Simulation summary

Pb3V2O8 (C2/c, No. 15) | r²SCAN+rVV10 | V/N: 15.0 A^3/atom [experimental value: Pb3V2O8 (R-3m): volume 16.27 Å³/atom (diffraction)]
Bi12SiO20 (I23, No. 197) | r²SCAN | m*_DOS,e: 2.26 m_e | electron effective mass in the lightest direction: 0.84 m_e | maximum directional electron effective mass: 0.84 m_e | splitting between the lowest and next conduction bands at the conduction band minimum: 0.00 eV | hole DOS mass: 2.97 m_e | hole effective mass in the lightest direction: 1.67 m_e [experimental value: electron mass 14 m_e (photocarrier kinetic response)]
Cu3AlS4 (P-43m) | r²SCAN+rVV10 | D_calc: 4.06 g/cm³ | E_hull (compound itself excluded from the hull): 3 meV atom⁻¹ | cohesive energy of the solid: 4.18 eV per atom | total density of states (TDOS) at EF: 0.71 per eV per atom
RbMg2Bi2 (I4/mmm, No. 139) | r²SCAN+rVV10, for the best-conducting or the mean polarisation | lowest plasmon energy (best-conducting or mean polarization): 3.80 eV
W3Be2B2 (Imm2, No. 44) | r²SCAN | E_form: -0.34 eV per atom
Na5AsS4F2 (Amm2, No. 38) | r²SCAN | magnetic moment: 0.00 μB per atom
Li2ZnGeTe4 (I-4, No. 82) | r²SCAN | E_form: -0.62 eV per atom
NaZr2TiN4 (Cmmm, No. 65) | a learned potential, quasi-harmonic to first order, on a structure that the potential relaxed and DFT didn't | MLIP-predicted c-axis CTE at 300 K: 9.3 10⁻⁶/K
CaGeS2 (P2_1/m, No. 11), start: r²SCAN | GW (G₀W₀@r²SCAN) | calculated Eg: 1.96 eV
paraelectric SbSI (Pnma) | an independent-particle absorption spectrum (r²SCAN, shifted to HSE06's gap) | electronic contribution to the relative permittivity at the independent-particle level: 9.81 | calculated absorption onset relative to the band gap: 0.14 eV [experimental value: SbSI (phase not stated): electronic permittivity 10 (along c, 295 K)]
Sr3Ru(CN)4 (Cm, No. 8) | r²SCAN+rVV10 | wavenumber of the softest optical phonon: 61 1/cm | max. Gamma-point phonon frequency (incl. LO/TO splitting): 1938 1/cm | total width of the hyperbolic bands: 447 1/cm | lowest IR-active phonon frequency: 61 1/cm
SrP (P-62m, No. 189) | HSE | calculated smallest direct band-gap energy Eg,dir: 1.86 eV
AgTcO3 (Pm-3m) | r²SCAN | hyperbolic window width ΔE: 0.40 eV | CIELAB chroma C*ab: 7 | CIELAB lightness: 61 | colour coordinate a*: 2 | CIELAB yellow-blue coordinate b*: 7 | minimum principal-axis plasma energy ħω_p,min: 2.58 eV
KMgP (P4/nmm, No. 129) | r²SCAN | optical dielectric constant: 5.34
ScZrCu2 (Fm-3m, No. 225) | r²SCAN | D_calc: 6.38 g/cm³ | E_hull (compound itself excluded from the hull): 49 meV atom⁻¹ | cohesive energy of the solid: 4.54 eV per atom | total density of states (TDOS) at EF: 1.02 per eV per atom
Sr2RhHg (Fm-3m, No. 225) | GGA-PBEsol | E_form: -0.26 eV per atom
ScNbOs2 (Fm-3m, No. 225) | r²SCAN | V/N: 16.1 A^3/atom
rock-salt YN (Fm-3m), temperature: 300 | r²SCAN | largest principal value of the r2SCAN BTE lattice thermal conductivity tensor at 300 K: 21.25 W/m·K | lattice thermal conductivity along the least conductive direction at 300 K (BTE, r2SCAN): 21.25 W/m·K | κL anisotropy (max/min) at 300 K from the r²SCAN phonon BTE: 1.00 | κL (avg., isotopically pure, 300 K, r2SCAN-BTE): 21.25 W/m·K | mean relative phonon linewidth at 300 K (BTE, r2SCAN): 1.8 % | Wigner coherence term as a fraction of the total lattice thermal conductivity at 300 K (r2SCAN, Boltzmann transport): 1 %
Li7F (P-3m1) | r²SCAN+rVV10 | magnetic moment: 0.00 μB per atom
CsGaS3 (P-1), temperature: 300 | Boltzmann equation in PET-MAD, on a structure that the potential relaxed and DFT didn't | relative coherence contribution to the lattice thermal conductivity at 300 K (BTE, machine-learned potential): 21 % | four-phonon scattering fraction for heat-carrying phonons at 300 K (BTE, MLIP): 18 % | phonon MFP at 50% of cumulative κL at 300 K from the Boltzmann transport equation with an MLIP: 4.1 nm
Li24(PO3)(PO4)7 (Cm, No. 8) | r²SCAN+rVV10 | V/N: 9.6 A^3/atom
K2SnO2 (P2_12_12_1, No. 19) | an independent-particle absorption spectrum (r²SCAN+rVV10, shifted to HSE06's gap) | birefringence at 589 nm: 0.128 | refractive index n (λ = 589 nm): 2.01 | calculated absorption onset relative to the band gap: 0.00 eV
BaBeAlI7 (P1) | r²SCAN+rVV10 | D_calc: 4.22 g/cm³
TlCuHfSe3 (Cmcm, No. 63) | HSE | magnetic moment: 0.00 μB per atom
YCuAs2 (P4/nmm, No. 129), element: As | r²SCAN, with a core hole | average As 3d5/2 binding energy (core-hole method): 40.36 eV | range of As 3d5/2 core-level binding energies across sites: 0.35 eV
Li3Ni4BeAl6 (R-3m, No. 166) | r²SCAN | E_form: -0.45 eV per atom
K2P2O5 (P-1, No. 2) | HSE | calculated Eg: 6.93 eV
AgSbI4 (P2/m, No. 10) | HSE | calculated smallest direct band-gap energy Eg,dir: 1.70 eV
InBi (P4/nmm, No. 129) | r²SCAN+rVV10 | D_calc: 8.82 g/cm³ | E_hull (compound itself excluded from the hull): 12 meV atom⁻¹ | cohesive energy of the solid: 2.62 eV per atom | total density of states (TDOS) at EF: 0.23 per eV per atom
NaZrO(PO4) (C2/c, No. 15) | at 0 K, the Pockels tensor | maximum rij^S: 0.00 pm/V | maximum clamped EO figure of merit n³r/εr (εr in the field direction): 0.00 pm/V | maximum clamped electro-optic figure of merit n³r: 0.0 pm/V
LiScIn2Br6 (Fm-3m, No. 225) | r²SCAN+rVV10 | magnetic moment: 0.00 μB per atom
BiHgO2I (P4mm, No. 99) | rev-vdW-DF2 | D_calc: 7.97 g/cm³ | E_hull (compound itself excluded from the hull): 52 meV atom⁻¹